Calculated properties

Q: What does PBE give for CoNi2Sn2S2 (C2/m)?
A: The theoretical E_g is 0.00 eV.

Q: What does LDA give for the (110) surface of B2 AlNi (Pm-3m) (4.1 Å film)?
A: The vacuum work function is 4.79 eV.
Experimentally, it has a work function of 4.81 eV (CsCl structure (B2), (110) face, photoemission low-energy cutoff).

Q: What does r2SCAN+rVV10 give for V_Ta^{0} in Mo2TaW (Fm-3m, cubic) (32 atoms/cell)?
A: The DOS near E_F (about ±0.4 eV) is 0.598 states/eV per atom.

Q: What does PBEsol give for Mg_Ag in AgAs2PtSr2 (P-6m2, hexagonal) (on 1 of 4 sublattice sites) (remark: doubtful)?
A: The DOS near E_F (about ±0.4 eV) is 0.268 states/eV per atom.

Task: estimate the PBEsol result for Cr3Ga (Pm-3n).
Answer: lattice parameter along the a axis 4.534 Å, crystallographic density D_x 8.043 g/cc, average nearest-neighbor distance 2.334 Å and mean nearest-neighbour (NN) distance of chromium for a coordination number of 14 2.635 Å
In experiments on it, a = 4.645 Å (Cr3Si type).

Q: What does PET-OMAD-S (machine-learned potential) give for LaY (P6_3/mmc, hexagonal)?
A: The volume per atom is 32.7 Å³ per atom.

Task: estimate the revPBE result for the (100) surface plane of lithium iron arsenide (LiFeAs) (P4/nmm, tetragonal) (3.8 Å thick layer).
Answer: net spin moment 0.77 μ_B/atom

Q: What does PBEsol give for a neutral Sn vacancy (next to 3 S and 3 Se) in a sheet of Sn3S4Se2 (27-atom cell) (remark: doubtful)?
A: The electron affinity χ is 4.86 eV.

Task: estimate the PBE result for Pb2SnSr (P4/mmm, tetragonal) (remark: doubtful: the cell and its end members may not have kept one structure).
Answer: mixing enthalpy with respect to Pm-3m SrPb3 and Pm-3m SrSn3 4.217 meV atom⁻¹

Task: estimate the r2SCAN result for a (010)-oriented N2TiW2Zr surface (Amm2, orthorhombic) (7.0 Å thick layer).
Answer: theoretical E_g 0.00 eV

Q: What does PBEsol give for a neutral Pd-on-Fe antisite in FePdSi4 (R-3m) (24-atom cell, from the pure elements)?
A: The energy of formation is 0.71 eV.

Task: estimate the MACE-MPA-0 (machine-learned potential) result for Ce2Cu3Zn (Cm, monoclinic).
Answer: formation energy per atom -0.19 eV/atom